Simulation summary

Within rev-vdW-DF2, TiPt₃Se₈ (space group C2/m) is found to have a calculated VBM–CBM gap of 0.0 eV.
MoWCrN₃ (space group P3m1) was studied in MACE-MPA-0 (machine-learned potential) (remark: without LO-TO splitting), where its top zone-centre optical mode equals 556 1/cm.
Within WC, B4AlSbAs4 (space group Cm) (+1.5% shear strain between [010] and [001]) is found to have a hole eff. mass (directional harmonic avg.) of 0.240 m_0.
InGaS₂ (space group P6̄m2) was studied in SevenNet-0+D3(BJ) (machine-learned potential), where its E_form equals -0.6 eV per atom.
Mn₄O₃S₃ (space group R32) (biaxially strained by +3% in the (0001) plane) was studied in GGA-PBE, where its maximum site-projected spin moment equals 4.025 μ_B and its direction-averaged in-plane stress σip (positive for tension) equals 4.234 GPa.
Li₂SnO₂ (space group P3̄m1) was studied in GGA-PBE, where its electron band mass equals 0.53 m_0.
B₆N₅P (space group Cm) (biaxially strained by +1.2% in the (001) plane) was studied in GFN1-xTB (tight binding), where its V/N equals 7 A^3/atom.
When CaCO3 (calcite, R-3c) is measured, the highest zone-centre phonon is 1440 cm⁻¹ (powder, film, micro-Raman). Within GGA-PBEsol, calcite calcium carbonate (space group R3̄c) (external pressure of 6 GPa) (remark: without LO-TO splitting) is found to have a top zone-centre optical mode of 1466 1/cm.
Within GGA-PBEsol, TiNbNi₄ (space group F4̄3m) is found to have a V/N of 12 A^3/atom.
Within GGA-PBE, CaF2-type PtIn₂ is found to have a density of states within about 0.2 eV of the Fermi energy of 0.397 states/eV per atom and an average band velocity magnitude at EF of 10.94 10⁵ m/s.
cubic BaMoO₃ (external pressure of 4 GPa) was studied in r²SCAN, where its density of states within about 0.2 eV of the Fermi energy equals 0.369 states/eV per atom.
Within GGA-PBE, V6As3P (space group Cmc21) is found to have an a of 3.287 angstrom, a unit-cell parameter b of 13.79 angstrom and a c of 12.71 angstrom.
WTiO₄ (space group Cmmm) was studied in GGA-PBEsol, where its V/N equals 11 A^3/atom.
Ta₃Ti₂WN₆ (space group P3) (biaxially strained by +2.4% in the (0001) plane) was studied in LDA, where its density of states within about 0.4 eV of the Fermi energy equals 0.135 states/eV per atom, its E(ε) − E(0) equals 26.95 meV atom⁻¹ and its direction-averaged in-plane stress σip (positive for tension) equals 16.29 GPa.
Experiment gives Au (Fm-3m) a C44 of 42 GPa (fcc, 298 K), a Poisson's ratio of 0.42 (hard drawn), a longitudinal speed of sound of 3.24 km/s (293 K, hard drawn), a transverse speed of sound of 1200 m/s (293 K, hard drawn) and a Debye temperature of 162 K (fcc). Au (space group Fm-3m) was studied in GGA-PBE, where its single-crystal elastic constant C44 equals 27.23 GPa, its Poisson's ratio (Voigt–Reuss–Hill average) equals 0.436, its polycrystalline longitudinal sound velocity equals 3.015 km s⁻¹, its vt (polycrystal) equals 1.018 km s⁻¹ and its Debye temperature from elastic wave velocities equals 131.8 K.
Li₄Mn₄PAs₃ (space group P4mm) was studied in GGA-PBEsol, where its maximum site-projected spin moment equals 2.854 μ_B.